| Crystal | Symmetry | System | Method | Remark | Result | expt. |
|---|---|---|---|---|---|---|
| hexagonal RhCo | P63/mmc, hexagonal | - | MACE-MPA-0 (machine-learned potential) | - | lowest optical phonon at the zone centre (negative if imaginary) 98.41 cm⁻¹ | - |
| (001)-oriented rutile germanium dioxide surface | P42/mnm, tetragonal | slab thickness = 5.8 Å | GGA-PBEsol | doubtful: it includes the strain energy of another functional's geometry | surface energy 1.46 J/m² | - |
| GaAlP2 | R3m | under -2.4% of biaxial strain in the (0001) plane ({111} on the underlying cubic axes) | GGA-PBEsol | - | lattice constant a 3.765 Å; lattice constant c 38.27 Å | - |
| (11-20)-oriented trigonal VSiC2 surface | P3m1, trigonal | slab thickness = 7.8 Å | GGA-PBE | - | electron affinity 4.36 eV | - |
| tetragonal BaAl4 | I4/mmm, tetragonal | neutral missing barium atom, 45-atom host supercell, Al-rich regime | GGA-PBEsol | doubtful | formation energy 1.99 eV | - |
| delta′-NbN | P63/mmc | (10-10) surface, 5.2 Å film | GGA-PBEsol | - | computed band gap 0.00 eV | bulk NbN (Fm-3m): band gap = 0 eV (a metal, no gap) |
| orthorhombic MoB4 (molybdenum tetraboride) | Immm, orthorhombic | neutral missing molybdenum atom, 25-atom supercell | DFT-LDA | doubtful: the average over energy may be far from the value at the Fermi level itself, and can even change the other way | density of states within about 0.4 eV of the Fermi level 0.200 states/eV per atom | - |
| trigonal H2CdO2 | P-3m1, trigonal | 2D form, 1L | rev-vdW-DF2 | - | height between the outermost atoms 4.159 Å; lattice constant a 3.542 Å | - |